| Crystal | Symmetry | Case | Theory | Remark | Result | experiment |
|---|---|---|---|---|---|---|
| rhombohedral BiAlO3 | - | - | PET-OMat-S (machine-learned potential) | - | mean phonon thermal conductivity κph at a temperature of 300 K 3.734 W/(m K); in-plane (⊥ c) lattice thermal conductivity at 300 K 3.263 W/(m K); κL,c(300 K) 4.674 W/(m K); directionally averaged lattice thermal conductivity at 300 K without isotope scattering 3.734 W/(m K) | - |
| PbSb2O6-type SrSb2O6 | P-31m | - | PET-OMat-S+D3(BJ) (machine-learned potential) | - | mean phonon thermal conductivity κph at a temperature of 300 K 9.525 W/(m K); in-plane (⊥ c) lattice thermal conductivity at 300 K 11.79 W/(m K); κL,c(300 K) 4.990 W/(m K); directionally averaged lattice thermal conductivity at 300 K without isotope scattering 9.576 W/(m K) | - |
| monoclinic Ga2O3 | - | -2% uniaxial strain along [010] | PET-MAD-S 1.6 (machine-learned potential) | - | mean phonon thermal conductivity κph at a temperature of 300 K 19.97 W/(m K); directionally averaged lattice thermal conductivity at 300 K without isotope scattering 20.21 W/(m K) | unstrained Ga2O3 (β, C2/m): thermal conductivity = 21 W/(m K) |
| chalcopyrite AgAlSe2 | - | - | PBEsol | doubtful: two programs disagree under PBEsol | mean phonon thermal conductivity κph at a temperature of 300 K 0.996 W/(m K); in-plane (⊥ c) lattice thermal conductivity at 300 K 1.048 W/(m K); directionally averaged lattice thermal conductivity at 300 K without isotope scattering 1.000 W/(m K) | - |
| MgCdSSe | R3m | - | r2SCAN | - | mean phonon thermal conductivity κph at a temperature of 300 K 9.771 W/(m K); in-plane (⊥ c) lattice thermal conductivity at 300 K 10.87 W/(m K); κL,c(300 K) 7.572 W/(m K); directionally averaged lattice thermal conductivity at 300 K without isotope scattering 10.12 W/(m K) | - |
| rhombohedral WS2 | - | at 1 GPa | PET-OMat-S+D3(BJ) (machine-learned potential) | - | mean phonon thermal conductivity κph at a temperature of 300 K 126.4 W/(m K); in-plane (⊥ c) lattice thermal conductivity at 300 K 187.7 W/(m K); κL,c(300 K) 3.738 W/(m K); directionally averaged lattice thermal conductivity at 300 K without isotope scattering 174.6 W/(m K) | WS2 (P63/mmc) at ambient pressure: thermal conductivity = 53 W/(m K) (bilayer), thermal conductivity = 124 W/(m K) (in the basal plane, 295 K), thermal conductivity = 1.7 W/(m K) (along c, 295 K) |
| InAlAsSb | P-4m2 | - | PET-MAD-S 1.6 (machine-learned potential) | - | mean phonon thermal conductivity κph at a temperature of 300 K 12.25 W/(m K); in-plane (⊥ c) lattice thermal conductivity at 300 K 14.17 W/(m K); κL,c(300 K) 8.400 W/(m K); directionally averaged lattice thermal conductivity at 300 K without isotope scattering 12.34 W/(m K) | - |
| Sn3O4 | Pbam | - | PET-MAD-S 1.6 (machine-learned potential) | - | mean phonon thermal conductivity κph at a temperature of 300 K 6.281 W/(m K); directionally averaged lattice thermal conductivity at 300 K without isotope scattering 6.418 W/(m K) | - |
| Ga8SbP7 | F-43m | - | r2SCAN | doubtful | mean phonon thermal conductivity κph at a temperature of 300 K 37.26 W/(m K); directionally averaged lattice thermal conductivity at 300 K without isotope scattering 39.11 W/(m K) | - |
| β-GaS | P63/mmc | - | PET-MAD-S 1.6+D3(BJ) (machine-learned potential) | - | mean phonon thermal conductivity κph at a temperature of 300 K 24.83 W/(m K); in-plane (⊥ c) lattice thermal conductivity at 300 K 36.20 W/(m K); κL,c(300 K) 2.073 W/(m K); directionally averaged lattice thermal conductivity at 300 K without isotope scattering 26.76 W/(m K) | thermal conductivity = 10 W/(m K) (single crystal, in the basal plane, 295 K, steady-state heat flow) |
| LiF | - | -0.8% biaxial strain in the (110) plane | r2SCAN | - | mean phonon thermal conductivity κph at a temperature of 300 K 20.00 W/(m K); directionally averaged lattice thermal conductivity at 300 K without isotope scattering 20.23 W/(m K) | unstrained LiF (Fm-3m): thermal conductivity = 0.113 W/(cm K) (single crystal, at 273 or 293 K) |
| MgZn2S3 | I-4m2 | at 3 GPa | PET-OMat-S (machine-learned potential) | - | mean phonon thermal conductivity κph at a temperature of 300 K 15.94 W/(m K); in-plane (⊥ c) lattice thermal conductivity at 300 K 17.72 W/(m K); directionally averaged lattice thermal conductivity at 300 K without isotope scattering 16.59 W/(m K) | - |
| Sr2AlVO6 | Fm-3m | - | r2SCAN | doubtful | mean phonon thermal conductivity κph at a temperature of 300 K 9.099 W/(m K); directionally averaged lattice thermal conductivity at 300 K without isotope scattering 9.119 W/(m K) | - |
| In3AlP4 | P3m1 | - | PET-OMAD-S (machine-learned potential) | - | mean phonon thermal conductivity κph at a temperature of 300 K 29.68 W/(m K); in-plane (⊥ c) lattice thermal conductivity at 300 K 33.12 W/(m K); κL,c(300 K) 22.80 W/(m K); directionally averaged lattice thermal conductivity at 300 K without isotope scattering 29.79 W/(m K) | - |
| RhTaO4 | I41md | - | PET-MAD-S 1.6 (machine-learned potential) | - | mean phonon thermal conductivity κph at a temperature of 300 K 15.49 W/(m K); in-plane (⊥ c) lattice thermal conductivity at 300 K 14.27 W/(m K); κL,c(300 K) 17.94 W/(m K); directionally averaged lattice thermal conductivity at 300 K without isotope scattering 15.51 W/(m K) | - |
| InAl3AsP3 | R3m | - | PET-OMAD-S (machine-learned potential) | - | mean phonon thermal conductivity κph at a temperature of 300 K 25.28 W/(m K); in-plane (⊥ c) lattice thermal conductivity at 300 K 31.76 W/(m K); κL,c(300 K) 12.32 W/(m K); directionally averaged lattice thermal conductivity at 300 K without isotope scattering 25.31 W/(m K) | - |